DFT results

Sr2HfSnO6 [I4/m] was studied in DFT-PBEsol, where its calculated band gap E$_{g}$ equals 4.1 eV.
Within DFT-r2SCAN, Pb$_{2}$ZrSnO$_{6}$ (lead zirconium tin oxide) [P4/mmm, no. 123] is found to have a calculated band gap E$_{g}$ of 2.9 eV.
W$_{5}$Co$_{3}$Pt$_{2}$ intermetallic [P4/mmm, no. 123] was studied in DFT-PBEsol, where its D(E) averaged from about 0.2 eV below to about 0.2 eV above E$_{F}$ equals 0.659 states/eV per atom.
ZrS$_{2}$ (zirconium sulfide) [Pca2$_{1}$, no. 29] (-0.75% uniaxial strain parallel to [100]) was studied in DFT-PBEsol, where its hole conductivity effective mass (directional harmonic mean) equals 0.388 mₑ, its elastic strain energy equals 0.505 meV/atom and its applied uniaxial stress (σ > 0 for tension) equals -1.109 GPa.
NaLiNb2O6 [R3] (+1.5% biaxial strain in the (11-20) plane) was studied in DFT-PBEsol, where its calculated band gap E$_{g}$ equals 4.0 eV.
Within DFT-PBEsol, In2GaN3 [Imm2] is found to have a V/N of 14 Å³/atom.
Cd2MnZnTe4 [Cm] was studied in SevenNet-0+D3(BJ) (machine-learned potential), where its incompressibility equals 41 GPa.
shcherbinaite (V$_{2}$O$_{5}$) (-2.4% equibiaxial strain in (001)) was studied in MACE-MPA-0+D3(BJ) (machine-learned potential), where its elastic strain energy equals 10.31 meV/atom and its average in-plane stress (tensile positive) equals -5.029 GPa.
rutile GeO$_{2}$ was studied in WC, where its V/N equals 10 Å³/atom. In the lab, it shows a volume of 9.26 Å³/atom (diffraction).
LuAlO$_{3}$ (lutetium aluminum oxide) [P6$_{3}$/mmc, no. 194] was studied in MACE-MPA-0 (machine-learned potential), where its V/N equals 11 Å³/atom.
Within DFT-PBEsol, MgAgZnGe (magnesium silver zinc germanide) [F-43m, no. 216] (same cell size and shape as MgAgZnSn) is found to have a nearest-neighbor distance averaged over all atoms of 2.922 Å and an average Ge-site bond length (8 nearest neighbors) of 2.922 Å.
A freestanding sheet of SnSeTe was studied in PET-OMat-S (machine-learned potential) (remark: without LO-TO splitting), where its ω$_{max}$(Γ) equals 205 cm⁻¹.
Mg$_{6}$SSe$_{3}$Te$_{2}$ [P3m1, no. 156] was studied in HSEsol, where its calculated direct band gap equals 2.356 eV.
Within vdW-DF-C09, GaB3N2Sb2 [R3m] is found to have a D(E) averaged from about 0.2 eV below to about 0.2 eV above E$_{F}$ of 0.121 states/eV per atom.
Within DFT-PBEsol, Sc2InGa2N5 [R-3m] is found to have a V/N of 11 Å³/atom.
La4Se3 [R-3m] was studied in DFT-PBEsol, where its density equals 6.272 g/cm³, its nearest-neighbor distance averaged over all atoms equals 2.982 Å, its a-axis lattice constant equals 4.187 Å, its c equals 41.47 Å and its average La-site bond length (6 nearest neighbors) equals 3.255 Å.
PtInSn [F-43m] was studied in PET-MAD-S 1.6 (machine-learned potential), where its longitudinal sound velocity v$_{l}$ (polycrystalline) equals 3.389 km/s, its isotropic aggregate V$_{S}$ equals 1.635 km/s and its Debye temperature (elastic) equals 195.0 K.
α-Al$_{2}$O$_{3}$ (-1.2% equibiaxial strain in (0001)) was studied in DFT (LDA), where its effective mass of electrons equals 0.41 mₑ.
Within DFT-PBE, Ba$_{2}$LaNbO$_{6}$ (barium lanthanum niobium oxide) [Fm-3m, no. 225] (remark: without LO-TO splitting) is found to have an ω$_{max}$(Γ) of 773 cm⁻¹.
Tl$_{3}$B$_{2}$Ta$_{2}$NbO$_{12}$ [Amm2, no. 38] was studied in DFT-r2SCAN, where its hole conductivity effective mass (directional harmonic mean) equals 1.057 mₑ.
Within GFN1-xTB (tight binding), TiO$_{2}$ (titanium oxide) [Fd-3m, no. 227] (-1.2% equibiaxial strain in (001)) is found to have an effective mass of electrons of 1.74 mₑ. In the lab, unstrained TiO2 (anatase, I41/amd) shows an electron mass of 1 m_e (smallest effective mass, slightly oxygen-deficient).
Within PBE0@PBE, alpha-MoO$_{3}$ [Pnma, no. 62] is found to have a calculated direct band gap of 4.952 eV. In the lab, MoO3 (orthorhombic alpha-MoO3, Pnma) shows a smallest direct gap of 3.2 eV (nanostructure, diffuse reflectance spectroscopy).
GeSc$_{2}$SeTe$_{3}$ [Imm2, no. 44] (+1.5% uniaxial strain parallel to [010]) was studied in DFT (LDA), where its largest Ge–ligand distance in the first coordination shell equals 3.051 Å and its mean transverse strain ε$_{trans}$ equals -0.155 %.
Within DFT-PBE, ordered Ta$_{0.6}$Nb$_{0.4}$C [Cm, no. 8] (+1.5% uniaxial strain parallel to [001]) is found to have a D(E) averaged from about 0.2 eV below to about 0.2 eV above E$_{F}$ of 0.818 states/eV per atom.
Within rigid-ion Morse (force field), SnZrSrBaO$_{6}$ [P4/nmm, no. 129] is found to have a V/N of 14 Å³/atom.
Within DFT-PBE, Nb$_{4}$BPO$_{2}$ [P-3m1, no. 164] is found to have a V/N of 13 Å³/atom.
GeS [P6$_{3}$/mmc, no. 194] was studied in PET-MAD-S 1.6 (machine-learned potential), where its relative energy (rocksalt phase = 0) equals 53.04 meV/atom.
Within PET-OMat-S (machine-learned potential), Al$_{2}$GaP$_{3}$ (aluminum gallium phosphide) [Cc, no. 9] is found to have a formation energy from the elements of -0.6 eV per atom.
CdGeO2 [P4mm] was studied in rev-vdW-DF2, where its calculated direct band gap equals 1.530 eV.
SnO (tin oxide) [Cmce, no. 64] (relaxed from Cmce form 1) was studied in rev-vdW-DF2, where its formation energy from the elements equals -1.3 eV per atom. Experiment gives SnO (tetragonal, P4/nmm) a formation enthalpy of -280.71 kJ/mol (298 K).
Within DFT-PBEsol, ordered CoGe$_{0.5}$Si$_{0.5}$ [P4/mmm, no. 123] is found to have a density of 8.076 g/cm³, a nearest-neighbor distance averaged over all atoms of 2.405 Å, an a-axis lattice constant of 2.729 Å, a c of 6.036 Å and an average Co-site bond length (14 nearest neighbors) of 2.612 Å.
Within PET-OMAD-S (machine-learned potential), In$_{6}$P$_{3}$As$_{2}$Sb [P-4m2, no. 115] (at a pressure of 6 GPa) is found to have a V/N of 25 Å³/atom.